Pd3Pt2NiGe3 [Pm] | MACE-MPA-0 (machine-learned potential) (remark: without LO-TO splitting) | ω_max(Γ): 244 cm⁻¹
ZrHg3 intermetallic [Pm-3m] | PET-MAD-S 1.6 (machine-learned potential) | single-crystal elastic constant C11: 76.17 GPa | single-crystal elastic constant C12: 76.89 GPa | single-crystal elastic constant C44: 28.27 GPa
YHfZr3AlN2 [P3m1], lattice fixed to that of ScHfZr3AlN2 | GGA-PBEsol | computed band-gap energy: 0.0 eV
Ba2RuNbO6 [P4/mmm] | r²SCAN | density of states within about 0.2 eV of the Fermi energy: 0.203 states/eV per atom | largest local magnetic moment (spin contribution): 0.918 Bohr magnetons
ZnGeN2 [P3m1] | DFT-LDA (remark: doubtful: it includes the strain energy of another functional's geometry) | energy relative to the Pna21 phase: 195.0 meV per atom
tantalum oxide Ta2O5 [Cmmm] | r²SCAN | computed direct gap Eg,dir: 3.277 eV; vs expt.: Ta2O5 (Amm2): band gap = 4.0 eV (powder, diffuse reflectance)
silver gold bromide AgAuBr2 [P3m1] | PET-OMat-S+D3(BJ) (machine-learned potential) | formation enthalpy: -0.2 eV/atom
potassium sodium gallium phosphide K2NaGaP2 [Ibam], -3% strain applied along the [010] axis | GGA-PBE | electron effective mass m*: 0.17 m_e
MnFe intermetallic [P4/mmm] | GGA-PBEsol (remark: doubtful) | density of states within about 0.2 eV of the Fermi energy: 1.458 states/eV per atom | mean Fermi speed: 3.230 10⁵ m/s
zinc-blende GaSb [F-43m], +1.5% biaxial strain in the (110) plane, other dimensions held | PET-OMat-S+D3(BJ) (machine-learned potential) | strain energy per atom: 4.658 meV per atom | mean in-plane stress σ∥ (positive = tensile): 1.700 GPa
Pb2SSe [P4/nmm], -2.4% uniaxial strain along [001], other dimensions held | GGA-PBEsol (remark: doubtful: the gap is so narrow that the bands may be crossed or inverted) | computed band-gap energy: 0.1 eV; vs expt.: unstrained PbS0.5Se0.5 (alloy, Fm-3m): band gap = 0.33 eV (300 K)
ZnSiN2 [P21/c] | PBE+U | electron effective mass m*: 0.32 m_e
Cu5HgSbO6 [P-31c] | GGA-PBE (remark: doubtful) | formation enthalpy: -0.6 eV/atom
InB5N4P2 [P3m1] | PBE+D3(BJ) | density of states within about 0.4 eV of the Fermi energy: 0.254 states/eV per atom
cubic BaZrO3, uniaxial [110] strain of -2.4%, laterally clamped | rigid-ion Morse (force field) | strain energy per atom: 8.740 meV per atom | σ (uniaxial, tension positive): -8.111 GPa
hafnium zirconium nitride Hf3ZrN4 [C2/m], -2% (010) biaxial strain | MACE-MPA-0 (machine-learned potential) | strain energy per atom: 14.47 meV per atom | mean in-plane stress σ∥ (positive = tensile): -10.21 GPa
antifluorite Mg2Sn [Fm-3m] | CHGNet 0.3.0 (machine-learned potential) | volume: 26 Å^3/atom; vs expt.: volume = 25.80 Å³/atom (diffraction)
vacancy-ordered double perovskite Cs2SnCl6 [Fm-3m], +0.75% (001) biaxial strain | r²SCAN | crystallographic density Dx: 3.443 g cm⁻³ | average nearest-neighbor distance ⟨dNN⟩: 2.731 Å | minimum first-shell distance around Cl: 2.451 Å | maximum first-shell bond length around chlorine: 2.456 Å | strain perpendicular to the (001) plane: -0.738 %
Si5Ge3Sn2 [R3m], +1.5% (0001) biaxial strain | GGA-PBE | a-axis length: 4.152 Å | cell parameter along the c axis: 49.94 Å | crystallographic density Dx: 3.981 g cm⁻³ | average nearest-neighbor distance ⟨dNN⟩: 2.462 Å | minimum first-shell distance around Sn: 2.573 Å | maximum first-shell bond length around tin: 2.684 Å
PTaO4 [Cmmm], +3% uniaxial strain along [010], other dimensions held | GGA-PBEsol | average nearest-neighbor distance ⟨dNN⟩: 1.789 Å | minimum first-shell distance around O: 1.706 Å | maximum first-shell bond length around oxygen: 1.764 Å
molybdenum rhenium sulfide MoReS4 [Pm], +3% biaxial strain in (001), no Poisson relaxation | PBE+D3(BJ) (remark: doubtful: the average over energy may be far from the value at the Fermi level itself, and can even change the other way) | density of states within about 0.2 eV of the Fermi energy: 0.557 states/eV per atom
CsAsI4 [Cmmm] | GGA-PBEsol | formation enthalpy: -0.7 eV/atom
SrAg2ZrSn2 intermetallic [R3m], -1.6% (0001) biaxial strain | MACE-MPA-0 (machine-learned potential) | volume: 26 Å^3/atom
Ta5NbC6 [Cmmm] | MACE-MPA-0 (machine-learned potential) (remark: without LO-TO splitting) | ω_max(Γ): 607 cm⁻¹
InBP2 [P-4m2] | GGA-PBEsol (remark: without LO-TO splitting) | ω_max(Γ): 637 cm⁻¹
tantalum niobium carbide Ta3NbC4 [Pmm2], uniaxial [001] strain of +1.5%, laterally clamped | GGA-PBE | average nearest-neighbor distance ⟨dNN⟩: 2.283 Å | minimum first-shell distance around Nb: 2.288 Å | maximum first-shell bond length around niobium: 2.302 Å
AlB2-type YB2, +0.8% (0001) biaxial strain | WC | density of states within about 0.2 eV of the Fermi energy: 0.325 states/eV per atom | mean Fermi speed: 6.016 10⁵ m/s
Fe2SnSi [P-6m2] | PET-OMat-S (machine-learned potential) | formation enthalpy: -0.1 eV/atom
chromium zinc telluride CrZn2Te3 [Imm2] | SevenNet-0 (machine-learned potential) | volume: 30 Å^3/atom
tantalum niobium nitride TaNbN2 [P-6m2], +3% strain applied along the [11-20] axis | DFT-LDA | computed band-gap energy: 0.0 eV
Nb3Co3SnGeSi2 [Pm] | GGA-PBEsol | mean first-shell distance at the Nb site: 2.764 Å
scandium indium aluminum oxide Sc2InAlO6 [Cm] | GGA-PBEsol | computed direct gap Eg,dir: 3.011 eV